Calculations on Sc5AuAl4(101) surface (P4/mmm) (9.9 Å thick film) with r2SCAN+SOC yield a DOS within ~0.2 eV of E_F of 0.715 states/eV per atom.
Calculations on a (100)-oriented surface of chromium diarsenide (CrAs2) (C2/m) (3.8 Å thick film) with DFT-r2SCAN yield a DOS within ~0.2 eV of E_F of 0.564 states/eV per atom, a DOS spin polarization near E_F of 37.06 % and a largest atomic spin magnetic moment of 2.785 Bohr magnetons.
Calculations on RuSeTe(001) surface (P2_13) (9.2 Å thick film) with MS0 yield an ionization energy of 4.98 eV.
Measurements on undoped CrSi2 (C40, P6222) find a band gap of 0.35 eV (thermal gap, resistivity and Hall effect). With DFT-HSE06, we obtain for an Ir_Cr center in C40 chromium disilicide (P6_222) (1 in every 9 substituted) a theoretical max. energy gap near E_F of 0.295 eV and a theoretical gap between the highest occupied and lowest unoccupied levels of 0.000 eV.
With optB88-vdW, we obtain for NbSi (P2_13) a DOS within ~0.4 eV of E_F of 0.520 states/eV per atom.
With vdW-DF3-opt1, we obtain for an Ir_Al center in Ti2AlC MAX phase (12.5% Ir-doped) a DOS within ~0.4 eV of E_F of 0.535 states/eV per atom.
Calculations on BaCo2N2(101) surface (I4/mcm) (5.0 Å thick film) with DFT-HSE06 yield a theoretical E_gap of 0.00 eV.
With MACE-MPA-0 (machine-learned potential), we obtain for InNiBi (F-43m) a G_H of 26.23 GPa, an E_VRH of 69.55 GPa, a c11 of 125.5 GPa, a c12 of 36.94 GPa, a c44 of 18.21 GPa and a Poisson's ratio ν_H in the Hill approximation of 0.326.
Calculations on a C_P center (site 4 of 8) in ordered Ta0.375Nb0.625P (Cm) (1 in every 16 substituted) with DFT-r2SCAN yield a DOS within ~0.4 eV of E_F of 0.295 states/eV per atom.
With DFT-r2SCAN, we obtain for a K_Cs center in Cs2PdHgCl6 (I4/mmm) (1 in every 6 substituted) a theoretical max. energy gap near E_F of 1.268 eV and a theoretical gap between the highest occupied and lowest unoccupied levels of 1.268 eV.
Calculations on Ti2Pt(100) surface (I4/mmm) (11.0 Å thick film) with DFT-HSE06 yield a work function of 3.74 eV.
Calculations on a neutral O_i center in PbCo2F6 (P-31m) (27-atom simulation cell) with HSEsol yield a theoretical gap between the highest occupied and lowest unoccupied levels of 0.596 eV, a total spin moment m_s of the cell of 20 Bohr magnetons and a largest atomic spin magnetic moment of 3.208 Bohr magnetons.
With DFT-PBEsol, we obtain for Co3PdZr2Si4 (C222) a bulk modulus of 193 GPa.
Calculations on CV2 (P-3m1) with DFT-HSE06 yield a DOS within ~0.4 eV of E_F of 0.331 states/eV per atom.
With DFT-PBEsol, we obtain for CaPtZnAl2(100) surface (I4mm) (8.2 Å thick film) a theoretical E_gap of 0.00 eV.
With MACE-MPA-0 (machine-learned potential), we obtain for a neutral V_In center (site 3 of 4) in In4Al3AsSb6 (Cm) (42-atom supercell, elemental reference states) a ΔE_f of 1.40 eV.
With HISS, we obtain for a sheet of NpO2F2 (R-3m) (3 layers) an electron effective mass of 6.57 m0.
Calculations on Ru3Pt5 (P4/mmm) with PET-OMat-S (machine-learned potential) yield a c44 of 122.1 GPa, a Poisson's ratio ν_H in the Hill approximation of 0.307, a polycrystalline longitudinal sound velocity of 4.752 km s⁻¹, a polycrystalline shear wave velocity of 2.508 km s⁻¹ and a θ_D from elastic constants of 339.1 K.
Calculations on a (100)-oriented slab of Hf2In5 (~10 Å thick) with HSE12 yield a theoretical E_gap of 0.00 eV.
Calculations on LiH2OCl (Pmma) with DSH yield a theoretical max. energy gap near E_F of 8.981 eV and a theoretical gap between the highest occupied and lowest unoccupied levels of 8.981 eV.
Calculations on a neutral Cl_i center in tungsten tetrachloride (WCl4) (C2/m) (40-atom simulation cell) with DFT-HSE06 (remark: doubtful) yield a theoretical max. energy gap near E_F of 0.819 eV.
With vdW-DF-cx, we obtain for Ga3AlP3As (Pmm2) a theoretical max. energy gap near E_F of 1.401 eV and a theoretical gap between the highest occupied and lowest unoccupied levels of 1.401 eV.
Calculations on the (100) surface of Ni3Ge (Pmmn) (8.1 Å film) with DFT-PBEsol yield a theoretical E_gap of 0.00 eV.
Calculations on antifluorite dirubidium oxide(110) surface (Fm-3m) (4.7 Å thick film) with DFT-PBEsol yield an ionization energy of 2.06 eV.
With HSE06+D3, we obtain for a sheet of Hf2SnSe5Te (Cm) (1 layer) an energy of cleavage of 0.22 J/m2.
With HSEsol, we obtain for a (11-20)-oriented slab of ZrAuGa (~9 Å thick) a theoretical E_gap of 0.00 eV.
With HSE06+D3, we obtain for rock-salt barium monoxide (Fm-3m) a directional harmonic mean hole mass ⟨1/m_h*⟩⁻¹ of 0.935 m0.
Calculations on Fr2TaOCl5(100) surface (I4mm) (10.6 Å thick film) with r2SCAN+D3(BJ)-ATM yield an ionization energy of 6.92 eV.
In experiments on NiMoO4 (C2/m), the ordered moment is 1.45 μB (for Ni, 1.5 K, neutron powder diffraction). Calculations on wolframite-type nickel molybdate with MS-PBEl (remark: not the ground state) yield a largest atomic spin magnetic moment of 1.628 Bohr magnetons.
With DFT-r2SCAN, we obtain for a Mg_Ti center in TiIrCoSi (F-43m) (25% Mg-doped) (remark: not the ground state) a cell length a of 5.923 Å, a ⟨d_NN⟩ (dopant site, 8-fold coordination) of 2.603 Å and a volumetric strain based on volume per atom of -0.521 %.
With BLYP, we obtain for LaY4As5(110) surface (C2/m) (7.8 Å thick film) an ionization energy of 3.42 eV.
Calculations on a Sn_Ge center (site 7 of 7) in ordered Ge3.5Si2.5C (R3m) (1 in every 21 substituted) with GAM (remark: doubtful: it includes the strain energy of another functional's geometry) yield an energy of substitution of 0.92 eV.